Within HSE, a sheet of TiS2 (on the lattice of SnS2) is found to have a theoretical Eg (direct) of 1.539 eV.
Within PBE0@PBE, B20 RuGe [P213] (at 6 GPa) (remark: doubtful: the step to a band edge, which was taken from another method's bands, may not hold here) is found to have a theoretical Eg (direct) of 0.880 eV. In the lab, RuGe (B20 cubic, P213) at ambient pressure shows a band gap of 0.15 eV (ceramic, electrical resistivity).
MgSnO2 [Pmm2] was studied in HSE06@PBE, where its theoretical Eg (direct) equals 2.190 eV.
Within GFN1-xTB (tight binding), W3MoS8 [Imm2] (-2% biaxial strain in the (010) plane) is found to have a theoretical Eg (direct) of 1.732 eV. As measured, Mo0.25W0.75S2 (alloy, P63/mmc) has a band gap of 2.27 eV (1 layer, 300 K, scanning tunnelling spectroscopy).
Sn2ZrTiO6 [P4mm] was studied in GGA-PBEsol, where its theoretical Eg (direct) equals 2.230 eV.
Y3BiO4Se2 [Amm2] (+1% biaxial strain in the (010) plane) was studied in GGA-PBE, where its theoretical Eg (direct) equals 2.028 eV.
Within PBE+D3, CdZn4Se5 [I-4m2] (+0.8% uniaxial strain along [110]) is found to have a theoretical Eg (direct) of 0.918 eV. In experiments on Cd0.2Zn0.8Se (alloy, zincblende, F-43m), the band gap is 2.37 eV (film, 300 K, spectroscopic ellipsometry).
Within PBE0, CdHgSTe [P3m1] (-1.5% biaxial strain in the (0001) plane, other dimensions held) (remark: doubtful: the run may have ended in a false, metastable or unconverged electronic or spin state) is found to have a theoretical Eg (direct) of 0.682 eV.
Within GGA-PBEsol, Na2MgSe2 [Ibam] (-1.2% uniaxial strain along [001]) is found to have a theoretical Eg (direct) of 2.099 eV.
HfZrO4 (HZO) [Cmmm] (+3% biaxial strain in the (001) plane) was studied in GGA-PBE, where its theoretical Eg (direct) equals 3.444 eV.
ZnCdSe2 [P3m1] was studied in GGA-PBEsol, where its theoretical Eg (direct) equals 0.656 eV. When ZnCdSe2 (alloy, F-43m) is measured, the band gap is 2.1 eV (experimental value quoted from Adachi's 2009 compilation).
CuAu-ordered AlInAs2 [P-4m2] (-1.2% biaxial strain in the (001) plane) was studied in GGA-PBEsol, where its theoretical Eg (direct) equals 0.660 eV.
wurtzite copper hydride was studied in GW (G0W0@LDA), where its theoretical Eg (direct) equals 1.819 eV.
SrGeO3 [R32] was studied in HSE03, where its theoretical Eg (direct) equals 2.838 eV. In the lab, SrGeO3 (cubic perovskite, Pm-3m) shows a smallest direct gap of 3.5 eV.
rutile tin dioxide [P4_2/mnm] (-0.8% biaxial strain in the (001) plane) was studied in HSE06@PBE, where its theoretical Eg (direct) equals 2.943 eV. In the lab, unstrained SnO2 (P42/mnm) shows a band gap of 3.6 eV (300 K, optical).
SiGe [Cm] (+2.25% shear strain between [001] and [010]) was studied in HSE06@PBE, where its theoretical Eg (direct) equals 1.021 eV.